Simulation summary

We ran r²SCAN+rVV10 on rhombohedral AgBS2 (R3c) and found that its B0 is 37 GPa.

We ran r2SCAN on trigonal TlTbF4 (P3m1) and found that its shear modulus G is 25 GPa and its E-modulus is 65 GPa.

When monoclinic Y3Sn2SbTe8 (C2/m) is calculated with r2SCAN, the ion-clamped dielectric constant is 12.07.

We ran HSE06+D3 on (SF3)(BF4) (P31) and found that its magnetic moment per atom is 0.0 μ_B/atom.

When a (1 3 2) slab of orthorhombic Mg2InSbTe2 (Pmn2_1) is calculated with r²SCAN+rVV10, the surface energy σ is 0.5 J/m2.

When the (001) surface of P2S3 (P21) is calculated with r²SCAN+rVV10, the ionization potential (IP) is 6.0 eV.

When In6MoO12 (R3) is calculated with r2SCAN, the LTC in the direction of easiest heat flow at 300 K from the phonon Boltzmann equation at the r2SCAN level is 3.44 W m⁻¹ K⁻¹.

We ran r²SCAN+rVV10 on triclinic Sn17Te7S24Cl20 (P1) (NM calculation) and found that its V/N is 28 Å³ per atom.

We ran r2SCAN on tetragonal SrGa5Si (P4/mmm) and found that its calculated band gap is 0.0 eV.

When rhombohedral Pd2TeSe2 (R-3m) (spin-orbit: if heavy) is calculated with the Boltzmann equation for a metal (r²SCAN, scaled by Ziman's formula, with PBEsol's spin-orbit correction), the r2SCAN Ziman electron-phonon resistivity at 77 K, SOC-corrected where applicable is 7.26 micro-ohm cm.

We ran HSEsol, of the electrons alone, at long wavelengths on Si6AsH3 (Cmc21) and found that its n_max − n_min is 0.042 and its n is 2.965.

We ran r²SCAN+DMFT at 600 K with J = 0.93 eV and a fixed double counting, paramagnetic, with an assumed rate for phonons on MnNi2Al3 (P-3m1) (j: 0.93, double counting: fixed, bands: r2scan, kelvin: 600) and found that its DMFT-calculated dc resistivity in the PM phase at 600 K is 151 micro-ohm cm and its Seebeck coefficient S of the paramagnetic phase at T = 600 K from DMFT is -12 uV/K.

When orthorhombic SiO(SO3) (Pnma) is calculated with r²SCAN+rVV10, the mass per unit volume is 2.54 g/cc, the E_hull (compound itself excluded from the hull) is 104 meV/atom and the crystal binding energy relative to isolated atoms is 5.15 eV/atom.

When orthorhombic LiAl2NbN4 (Pmn2_1) is calculated with r²SCAN, an upper bound, the polarization switching barrier is 48.8 meV/atom.

We ran r²SCAN+rVV10 on a (10-11) slab of rhombohedral TlHg3Cd3GeSb3Se12 (R3) (remark: may be polar) and found that its surface energy σ is 0.5 J/m2.

We ran r2SCAN on a (0 0 1) slab of tetragonal Pt5SiSb (P4/mmm) and found that its surface energy σ is 1.2 J/m2.

We ran r2SCAN on hexagonal Sr2Pb (P6_3/mmc) and found that its E_form is -0.7 eV/atom.

When trigonal Li2In4Se4S (P-3m1) is calculated with r²SCAN+rVV10, the E_form is -0.9 eV/atom.

We ran r2SCAN on a (11-20) slab of rhombohedral ZnBeSiO4 (R-3) and found that its surface energy σ is 1.0 J/m2.

We ran r2SCAN on rhombohedral Na3Li(CN2)2 (R-3) and found that its static relative permittivity is 5.

When trigonal Ni3PdPt2O9 (P3c1) is calculated with r²SCAN+U with the gap of HSE06, with independent particles, the k (film, λ = 248 nm) is 1.72 and the film refractive index at 248 nm is 2.55.

We ran r2SCAN on hexagonal CaPr2Ni2 (P-6m2) (remark: 4f moments left out) and found that its maximum local magnetic moment is 0.38 μ_B, its saturation magnetic polarisation Js is 0.01 T, its Fermi-level spin polarization magnitude is 4 % and its energy gain of the FM state over the most stable alternative spin configuration is 19 meV per magnetic atom.

We ran r2SCAN on Pb4ZrTi3O12 (I4mm) and found that its r2SCAN-BTE κl ∥ a at 300 K is 2.37 W m⁻¹ K⁻¹, its b-axis lattice thermal conductivity at 300 K from the Boltzmann transport equation with r2SCAN is 2.37 W m⁻¹ K⁻¹, its κph ∥ c (300 K, BTE, r2SCAN) is 1.43 W m⁻¹ K⁻¹, its mean free path above which phonons carry half of the heat at 300 K (Boltzmann transport, r²SCAN) is 5.3 nm, its direction-averaged phonon thermal conductivity of the isotopically pure crystal at 300 K from the Boltzmann transport equation with r2SCAN is 2.06 W m⁻¹ K⁻¹ and its four-phonon contribution to the total scattering rate of heat-carrying phonons at 300 K (BTE, r2SCAN) is 24.0 %.

Experimentally, MgAgSb (I-4c2) has a volume of 22.27 Å³/atom (diffraction). When α-magnesium silver antimonide is calculated with r²SCAN+rVV10, the V/N is 22 Å³ per atom.

We ran r2SCAN on rhombohedral LaFe3IrSb12 (R-3) and found that its B0 is 99 GPa.

We ran Meep, on r²SCAN on orthorhombic LaIr2B2 (Fddd) (gap: HSE06) and found that its mask-induced best-focus difference between two pitches is 5.8 nm and its image contrast of the mask's dense lines is 98.1 %.

When the (310) surface of Ta3Sb (Pm-3n) is calculated with PBEsol, the surface energy σ is 2.3 J/m2.

We ran r²SCAN+rVV10 on a (1 2 0) slab of monoclinic Cs3AsTe3 (P2_1/c) and found that its surface energy σ is 0.2 J/m2.

We ran r2SCAN on tetragonal Y5RhAu9 (I4) and found that its shear modulus G is 38 GPa and its E-modulus is 102 GPa.

When tetragonal TiBi4 (P4/mcc) is calculated with Ziman's formula (on r²SCAN's electron-phonon coupling, with PBEsol's spin-orbit correction), the phonon-limited TCR at 300 K (r2SCAN, including any SOC correction) is 0.343 % per K.

When tetragonal nickel(II) niobate (P4_2/mnm) is calculated with r²SCAN+U, with HSE06's ε∞, the highest zone-centre phonon wavenumber with the longitudinal-optical (LO) correction is 857 cm^-1.

We ran r²SCAN+rVV10, quasi-harmonic to first order on LiBiSe2 (R-3m) and found that its average linear CTE at 300 K (r2SCAN) is 27.5 ppm/°C, its average Grüneisen parameter at 300 K (r2SCAN) is 2.04 and its r2SCAN thermal pressure coefficient at 300 K is 3.41 MPa/K.